Simulation summary

According to HSE, the (100) face of HfIr8 [I4/mmm] (film 8.2 angstroms in thickness) has a DOS near EF (about ±0.2 eV) of 0.924 states/eV per atom. At the DFT-LDA level, the (100) surface of Zr2TiSi2 [P4/mbm] (3.4 Å film) shows a DOS near EF (about ±0.2 eV) of 1.465 states/eV per atom. According to DFT-LDA, rock-salt cerium monoxide has a DOS near EF (about ±0.2 eV) of 1.760 states/eV per atom and a mean magnitude of the group velocity on the Fermi surface of 1.469 10⁵ m/s. According to DFT-LDA, the (001) face of VAl12 [Im-3] (film 11.3 angstroms in thickness) has a DOS near EF (about ±0.2 eV) of 0.500 states/eV per atom. According to GGA-PBEsol, the (010) face of Sr4Cu2Al3 [C2/m] (film 4.0 angstroms in thickness) has a DOS near EF (about ±0.2 eV) of 0.805 states/eV per atom. According to r²SCAN, the (110) face of Sc3RuPt2 [P4/mmm] (film 4.6 angstroms in thickness) (remark: doubtful) has a DOS near EF (about ±0.2 eV) of 0.628 states/eV per atom. According to r²SCAN, the (110) surface of ScTiCo2 [P4/mmm] (4.2 Å film) (remark: doubtful) has a DOS near EF (about ±0.2 eV) of 0.757 states/eV per atom, a spin polarisation in the vicinity of the Fermi level of -21.81 % and a maximum site-projected spin moment of 1.294 μB. At the GGA-PBEsol level, the (100) surface of UCoP2 [P4/nmm] (5.5 Å film) shows a DOS near EF (about ±0.2 eV) of 1.651 states/eV per atom, a spin polarisation in the vicinity of the Fermi level of 56.84 % and a maximum site-projected spin moment of 1.978 μB. At the N12 level, the (100) face of Hf2ZrN [Cmmm] (film 4.8 angstroms in thickness) shows a DOS near EF (about ±0.2 eV) of 1.189 states/eV per atom. At the r²SCAN level, the (11-20) face of Ti4C2SSe [P-6m2] (film 4.8 angstroms in thickness) (remark: doubtful) shows a DOS near EF (about ±0.2 eV) of 0.384 states/eV per atom. At the HSE level, a (100) slab of Ni3Ge (with a thickness of about 9 Å) shows a DOS near EF (about ±0.2 eV) of 0.383 states/eV per atom. According to HSE12s, the (110) face of W2IrPt [P4/mmm] (film 7.7 angstroms in thickness) has a DOS near EF (about ±0.2 eV) of 0.492 states/eV per atom. According to GGA-PBEsol, B2 ScPt [Pm-3m] has a DOS near EF (about ±0.2 eV) of 0.592 states/eV per atom and a mean magnitude of the group velocity on the Fermi surface of 7.601 10⁵ m/s. At the GGA-PBEsol level, the (001) face of Ti3MoC3 [Cmcm] (film 4.3 angstroms in thickness) (remark: doubtful) shows a DOS near EF (about ±0.2 eV) of 0.208 states/eV per atom. According to HSEsol, a (001) slab of Pd2AuCu2 (thickness ≈ 9 Å, indexed as {110} in the underlying tetragonal cell, Ni substituted for the outermost Pd) has a DOS near EF (about ±0.2 eV) of 0.307 states/eV per atom, a spin polarisation in the vicinity of the Fermi level of -6.89 % and a maximum site-projected spin moment of 1.004 μB. According to HISS, the (001) face of WIr8 [I4/mmm] (film 3.8 angstroms in thickness) (remark: doubtful) has a DOS near EF (about ±0.2 eV) of 1.110 states/eV per atom. As measured, RbCo2Se2 (I4/mmm) has an ordered moment of 0.59 μB (single crystal, for Co, SQUID-VSM magnetisation). According to r²SCAN, RbCo2Se2 [I4/mmm] has a DOS near EF (about ±0.2 eV) of 0.489 states/eV per atom, a spin polarisation in the vicinity of the Fermi level of 4.31 % and a maximum site-projected spin moment of 1.830 μB. According to r2SCAN+D3(BJ)-ATM, the (101) face of Rh5InAl4 [P4/mmm] (film 8.7 angstroms in thickness) has a DOS near EF (about ±0.2 eV) of 0.373 states/eV per atom. At the rev-vdW-DF2 level, the (111) face of L12 AgCu3 (film 4.3 angstroms in thickness) shows a DOS near EF (about ±0.2 eV) of 0.295 states/eV per atom. According to TM, the (001) surface of AgAl [Pmmn] (4.7 Å film) (remark: doubtful) has a DOS near EF (about ±0.2 eV) of 0.441 states/eV per atom. According to r²SCAN, the (001) face of NbRh [P2/m] (film 4.5 angstroms in thickness) has a DOS near EF (about ±0.2 eV) of 1.228 states/eV per atom. According to GGA-PBEsol, the (10-11) face of LaCu2P2 [P-3m1] (film 12.1 angstroms in thickness) has a DOS near EF (about ±0.2 eV) of 0.667 states/eV per atom. At the r2SCAN+SOC level, the (11-20) face of SrCaF2 [R-3m] (film 12.3 angstroms in thickness) shows a DOS near EF (about ±0.2 eV) of 0.264 states/eV per atom. According to r²SCAN, the (100) face of Zr2Ti3Ge4 [P21/c] (film 13.0 angstroms in thickness) has a DOS near EF (about ±0.2 eV) of 0.707 states/eV per atom.